Calculated properties

DFT (LDA) gives a sheet of In2SeS (two layers, parallel, Se over S) (remark: doubtful) an ionization energy of 6.34 eV.
PBE+D3(BJ) predicts that a sheet of Ga2SeS (two layers, parallel, Se over S) has a binding energy of the two layers of 0.192 J/m².
PET-MAD-S 1.6 (machine-learned potential) gives rhombohedral HfZrH4 in R-3m, No. 166 a volume of 9.0 Å³/atom.
MACE-MPA-0 (machine-learned potential) gives orthorhombic Al3PAs2 in Imm2, No. 44 a volume of 22.4 Å³/atom.
DFT (LDA) predicts that a freestanding sheet of BiSbSe2Te (two monolayers in the same orientation, selenium above tellurium) has an ionization energy of 5.43 eV.
DFT-HSE06 gives monoclinic K2ClI in C2/m, No. 12 a calculated band gap of 5.14 eV.
DFT-PBE gives PdBrCl in Cc (1 + 1 superlattice) (remark: doubtful: it includes the strain energy of another functional's geometry) an energy of formation of -0.43 eV/atom.
WC gives trigonal Zn4SeSTe2 in P3m1, No. 156 (1/1 SL) (remark: doubtful: the gap is so narrow that the bands may be inverted) a hole mass (harmonic mean over directions) of 0.177 m_e.
DFT-PBE predicts that orthorhombic ZrGeSi in Fdd2, No. 43 has a lattice constant a of 5.195 Å, a lattice constant b of 9.110 Å, a lattice constant c of 8.833 Å, a density of 6.099 g/cm³, a mean distance to the nearest neighbour of 2.706 Å and a mean distance from Zr to its 14 nearest neighbours of 3.037 Å.
DFT (LDA) predicts that a sheet of FeBr2 (remark: doubtful: it includes the strain energy of another functional's geometry) has an energy of formation of -0.58 eV/atom.
PET-OMat-S (machine-learned potential) predicts that Zr3CN in R-3 has a bulk modulus of 177 GPa.
GFN1-xTB (tight binding) predicts that wurtzite gallium(III) arsenide has a volume of 24.1 Å³/atom. When GaAs (F-43m) is measured, the volume is 22.59 Å³/atom (diffraction).
PET-OMat-S (machine-learned potential) gives Hf3CN in R-3 an elastic constant C44 of 105.8 GPa and a highest zone-centre vibration of the computed cell of 596.2 cm⁻¹.
DFT-PBE predicts that tetragonal Ag2YInTe4 in I-4, No. 82 (1/1 SL) (remark: doubtful) has a hole mass (harmonic mean over directions) of 1.102 m_e.
RPBE predicts that rutile titania has a volume of 10.9 Å³/atom. In experiments on it, the volume is 10.41 Å³/atom (diffraction).
DFT-r2SCAN gives a freestanding sheet of titanium(IV) sulfide (TiS2) (bilayer, 180° twist, S on top of Ti) (remark: doubtful) an electron affinity of 5.88 eV.
r2SCAN+rVV10 predicts that a freestanding sheet of InGaSe2 (remark: doubtful) has an electron affinity of 4.31 eV.
DFT-PBE gives orthorhombic ZrSnSi4C2Ge4 in Pmm2, No. 25 (1/1 SL) a calculated band gap of 0.00 eV.
DFT-PBE gives trigonal gadolinium scandate (GdScO3) in P-3m1, No. 164 (2/2 SL) a density of 6.487 g/cm³, a mean distance to the nearest neighbour of 2.228 Å, a lattice constant a of 3.587 Å, a lattice constant c of 11.50 Å, a mean distance from Gd to its 7 nearest neighbours of 2.383 Å and a mean distance from Sc to its 7 nearest neighbours of 2.279 Å. In the lab, GdScO3 (perovskite, Pnma) shows a density of 6.638 g/cm³ (from unit-cell volume).
PET-MAD-S 1.6+D3(BJ) (machine-learned potential) predicts that a freestanding sheet of copper iodide (CuI) has an energy of formation of -0.28 eV/atom.
rev-vdW-DF2 predicts that hexagonal HfZrBr3Cl3 in P-62m, No. 189 (2/2 SL) (remark: doubtful) has a density of states within about 0.4 eV of the Fermi level of 0.283 states/eV per atom.
PET-OMAD-S+D3(BJ) (machine-learned potential) gives a freestanding sheet of BiSbTe3 (parallel-stacked bilayer, Te on top of Te) a binding energy of the two layers of 0.385 J/m².
HSE06@PBE predicts that a freestanding sheet of lead(II) selenide (PbSe) (remark: doubtful) has an ionization energy of 6.88 eV.
rVV10 predicts that a freestanding sheet of PbGeSe2Te (two monolayers in the same orientation, selenium above lead) has a density of states within about 0.2 eV of the Fermi level of 0.684 states/eV per atom and a binding energy of the two layers of 0.559 J/m².